{"formula": "BaPbTi2O6", "sg": "P4/mmm", "xc": "DFT (PBE)", "theoretical bandgap [eV]": 1.57}
{"formula": "Hf2TiCrN4", "sg": "P2/m", "case": "+1% biaxial strain in the (100) plane", "xc": "DFT (PBE)", "theoretical bandgap [eV]": 0.00}
{"formula": "ordered MoSe1.5Te0.5", "sg": "Imm2", "xc": "PBE+D3(BJ)", "theoretical bandgap [eV]": 0.70, "experimental value": "MoSe1.5Te0.5 (alloy, P63/mmc): optical gap 1.42 eV (1 layer, photoluminescence peak)"}
{"formula": "SrGeS3", "sg": "R3m", "xc": "DFT (PBEsol)", "theoretical bandgap [eV]": 0.22}
{"formula": "YSc4Al2N7", "sg": "I4mm", "case": "-2.4% biaxial strain in the (100) plane", "xc": "DFT (PBE)", "theoretical bandgap [eV]": 0.00}
{"formula": "AlBN2", "sg": "Pmmn", "case": "at 6 GPa", "xc": "PBE0@PBE", "theoretical bandgap [eV]": 5.21}
{"formula": "CuSbOSe", "sg": "R3m", "case": "at 2 GPa", "xc": "PBE0", "theoretical bandgap [eV]": 1.65}
{"formula": "Sn4S5Se2Te", "sg": "Cm", "xc": "DFT (PBE)", "theoretical bandgap [eV]": 0.00}